Calculated properties

With PW91, we obtain for orthorhombic rubidium lanthanum copper oxide RbLaCuO3 (Imm2) (at 6 GPa) a cell volume per atom of 15.1 Å3/atom.
With DFT-r2SCAN, we obtain for tetragonal zirconium(IV) sulfide (I4_1/amd) an E − E(P42/nmc) of -128.9 meV atom⁻¹.
With CHGNet 0.3.0 (machine-learned potential), we obtain for CuAu-I ordered In0.5Ga0.5As (P-4m2) (-0.8% biaxial strain in the (001) plane) (remark: without LO-TO splitting) a highest-frequency Γ mode without LO–TO splitting of 172 cm⁻¹.
Calculations on trigonal GaAlBN3 (P3m1) with MACE-MPA-0 (machine-learned potential) yield a bulk modulus B of 198 GPa.
Calculations on alpha-lithium gallium oxide (-1.5% uniaxial strain along [0001], other dimensions held) with PBE0@PBE yield a calculated minimum direct band gap of 6.644 eV. Experiment gives unstrained LiGaO2 (Pna21) a band gap of 5.6 eV (powder, optical band gap).
Calculations on orthorhombic barium titanium oxide (-1% biaxial strain in the (100) plane) with rigid-ion Morse (force field) (remark: doubtful) yield a cell volume per atom of 12.7 Å3/atom. As measured, unstrained BaTiO3 (Amm2) has a volume of 12.85 Å³/atom (diffraction).
Calculations on triclinic lithium copper tungsten oxide Li2CuW2O8 (P-1) (-1.5% uniaxial strain along [100]) with revPBE yield an average electron effective mass of 1.13 m0.
Calculations on pyrite-type nickel diarsenide with DFT-PBE yield a D(E) averaged from about 0.4 eV below to about 0.4 eV above EF of 0.319 states/eV per atom.
Calculations on L10 NiFe (+1% biaxial strain in the (001) plane, other dimensions held) with DFT-PBE yield a D(E) averaged from about 0.2 eV below to about 0.2 eV above EF of 0.653 states/eV per atom, an average Fermi velocity of 4.451 10⁵ m/s, a spin polarisation in the vicinity of the Fermi level of -49.73 %, a largest single-site spin moment (m_max) of 2.672 Bohr magnetons, an energy difference ΔE with respect to the unstrained lattice of 2.733 meV atom⁻¹ and an average in-plane stress (tensile positive) of 4.146 GPa. In experiments on unstrained Fe0.5Ni0.5 (alloy, Fm-3m), the ordered moment is 2.54 μB (single crystal, for Fe, 300 K, disordered, neutron scattering).
Calculations on rhombohedral Cd3Hg4S4Se3 (R3m) with DFT-PBEsol yield a crystal density of 6.693 g/cc, a mean NN distance of 2.562 angstrom, a lattice parameter a of 4.224 angstrom, a cell parameter along the c axis of 72.49 angstrom and a mean Hg-site bond distance (CN = 4) of 2.593 angstrom.
With DFT (LDA), we obtain for fcc cobalt (+1.5% uniaxial strain along [111]) a D(E) averaged from about 0.2 eV below to about 0.2 eV above EF of 1.274 states/eV per atom, an average Fermi velocity of 3.441 10⁵ m/s, a spin polarisation in the vicinity of the Fermi level of -52.06 %, a largest single-site spin moment (m_max) of 1.497 Bohr magnetons, an energy difference ΔE with respect to the unstrained lattice of 3.280 meV atom⁻¹ and a uniaxial stress σ (positive in tension) of 6.392 GPa. In the lab, Co (cubic close-packed (fcc), nanocrystalline, Fm-3m) shows an ordered moment of 1.8 μB (film, 21.6 nm, for Co, 300 K, SQUID magnetometry).
Calculations on tetragonal platinum copper telluride PtCuTe2 (P4/mmm) with PET-OMat-S (machine-learned potential) yield a softest optical mode frequency at q = 0 (negative if unstable) of 18.94 cm⁻¹.
With PBE+D3, we obtain for CdSnPAs (R3m) (-0.8% uniaxial strain along [0001]) a D(E) averaged from about 0.2 eV below to about 0.2 eV above EF of 0.234 states/eV per atom, an average Fermi velocity of 3.564 10⁵ m/s, an energy difference ΔE with respect to the unstrained lattice of 0.385 meV atom⁻¹ and a uniaxial stress σ (positive in tension) of -0.591 GPa.
Calculations on Mg3Pd3As4 (P-43m) with DFT (LDA) yield a D(E) averaged from about 0.2 eV below to about 0.2 eV above EF of 0.539 states/eV per atom.
With DFT-PBEsol, we obtain for monoclinic intermetallic AuAg3Sn4 (C2/m) a D(E) averaged from about 0.2 eV below to about 0.2 eV above EF of 0.359 states/eV per atom.
With DFT-PBE, we obtain for cubic arsenic (Pm-3m) (remark: doubtful) a D(E) averaged from about 0.2 eV below to about 0.2 eV above EF of 0.423 states/eV per atom.
Calculations on tetragonal CsFe2SiAs (I4mm) (+1.5% biaxial strain in the (001) plane, other dimensions held) with DFT-PBEsol yield a mean NN distance of 2.552 angstrom, a d_min(Cs–first shell) of 3.605 angstrom and a longest Cs–neighbour distance in the first coordination sphere of 3.723 angstrom.
With SevenNet-l3i5 (machine-learned potential), we obtain for L12 VIr3 (on the lattice of TaIr3) a bulk modulus B of 216 GPa.
Calculations on orthorhombic calcium vanadium oxide Ca4V2O7 (Cmce) with DFT-r2SCAN yield a magnetization M of 0.00 μB per atom.
Calculations on hexagonal lanthanum cerium bromide LaCeBr6 (P-6) (+1% uniaxial strain along [11-20]) with PBE+D3(BJ)+U yield a largest single-site spin moment (m_max) of 0.990 Bohr magnetons.
Calculations on tetragonal platinum selenide PtSe (P4_2/m) with SCAN (remark: doubtful: it includes the strain energy of another functional's geometry) yield a formation energy per atom of -0.39 eV atom⁻¹.
Calculations on Pb2Zn2TeSe3 (Fmm2) with DFT (LDA) yield a cell volume per atom of 29.3 Å3/atom.
Calculations on orthorhombic intermetallic MoMn5Ir2 (Amm2) (+1.6% biaxial strain in the (010) plane, other dimensions held) with BLYP yield a calculated VBM–CBM gap of 0.00 eV.
Calculations on In2SeS (Pm) (-1% uniaxial strain along [100]) with PBE+D3(BJ) yield a softest optical mode frequency at q = 0 (negative if unstable) of 40.10 cm⁻¹.